Simulation summary

1. rutile germanium oxide (P4₂/mnm): GW (G₀W₀@PBE) computed Eg (direct) 3.124 eV [measured: band gap = 4.68 eV (rutile, 10 K, optical absorption)]
2. KAuS (Cmcm), -2.4% uniaxial strain along [001]: AM05 computed Eg (direct) 2.216 eV
3. Ge2SSe (Pmn21): PBE0@PBE computed Eg (direct) 2.378 eV [measured: Ge2SSe (alloy, Pnma): smallest direct gap = 1.38 eV (polarised absorption and photoreflectance)]
4. monoclinic Sc₂InAlN₄ (P2/m), -1% biaxial strain in the (001) plane: HSE computed Eg (direct) 2.657 eV
5. Cu2GaAlO4 (P-3m1): PBE+D3(BJ) computed Eg (direct) 2.018 eV
6. orthorhombic ordered Hf₀.₂₅Zr₀.₇₅O₂ (Amm2), +3% biaxial strain in the (001) plane: HSE06@PBE computed Eg (direct) 5.635 eV
7. zinc-blende Si₀.₅Ge₀.₅: LDA (VWN) computed Eg (direct) 1.489 eV
8. cubic perovskite lead metastannate (Pm3̄m), at 9 GPa: HSE computed Eg (direct) 4.685 eV [measured: PbSnO3 (Fd-3m) at ambient pressure: band gap = 2.8 eV (powder, UV-vis diffuse reflectance)]
9. tetragonal Pb₂SnTiO₆ (I4/m), +2% biaxial strain in the (100) plane, other dimensions held: DFT-LDA computed Eg (direct) 1.893 eV
10. GePb2O6 (C222): HSEsol computed Eg (direct) 2.017 eV
11. scheelite-type strontium tungsten oxide, +3.6% uniaxial strain along [001], other dimensions held: HSE06@PBE computed Eg (direct) 6.246 eV
12. cubic Li₃SrAlTe₄ (P4̄3m): r²SCAN computed Eg (direct) 1.979 eV